Calculated properties

Compound & Symmetry & System & Functional & Remark & Result & lab value \\
\hline
HfAu$_{4}$Ag & C2/m, no. 12 & - & hybrid DFT (HSE06) & - & volume per atom 18.2 Å³/atom & - \\
Cs$_{6}$OSe$_{2}$ & P$\bar{3}$m1, no. 164 & - & DFT (r2SCAN) & - & volume per atom 38.9 Å³/atom & - \\
Pd$_{3}$InSn$_{2}$ & P$\bar{6}$m2, no. 187 & under 3 GPa pressure & DFT (PBEsol) & - & volume per atom 19.6 Å³/atom & - \\
GaBP$_{2}$ & P3m1, no. 156 & +0.8% isotropic strain within the (11$\bar{2}$0) plane & DFT (PBEsol) & - & volume per atom 15.8 Å³/atom & - \\
Ru$_{2}$CuAl$_{6}$ & C2/c, no. 15 & -1.5% strain applied along the [010] axis & PET-OMat-S (machine-learned potential) & - & strain energy per atom 0.784 meV atom⁻¹; uniaxial tensile stress (negative in compression) -0.791 GPa & - \\
PtInSi & P4/nmm & - & hybrid DFT (HSE06) & - & N(E) within ~0.2 eV of E$_{F}$ 0.258 states/eV per atom & - \\
Ta2VSiC4 & P3m1 & - & TM & - & N(E) within ~0.2 eV of E$_{F}$ 0.330 states/eV per atom & - \\
NbPt6Ga & P4/mmm & - & DFT (r2SCAN) & - & E$_{f}$ -0.61 eV per atom & - \\
Ti$_{5}$Mo$_{4}$Co & P4/mmm, no. 123 & - & r²SCAN+rVV10 & - & volume per atom 15.1 Å³/atom & - \\
C$_{2}$H$_{9}$N$_{4}$O$_{4}$P & Cc, no. 9 & - & rVV10 & doubtful: the cell isn't fully relaxed & average electron effective mass 2.99 m₀ & - \\
quadruple perovskite Cs$_{4}$CdBi$_{2}$Cl$_{12}$ & - & - & DFT (r2SCAN) & - & lattice parameter along the a axis 7.627 Å; unit-cell parameter c 37.40 Å; crystallographic density D$_{x}$ 3.933 g/cm^3; average nearest-neighbor distance 2.847 Å & a = 7.588, c = 37.24 Å (298 K, powder XRD) \\
ScIn$_{2}$BN$_{4}$ & R3m, no. 160 & - & rev-vdW-DF2 & - & average electron effective mass 0.13 m₀ & - \\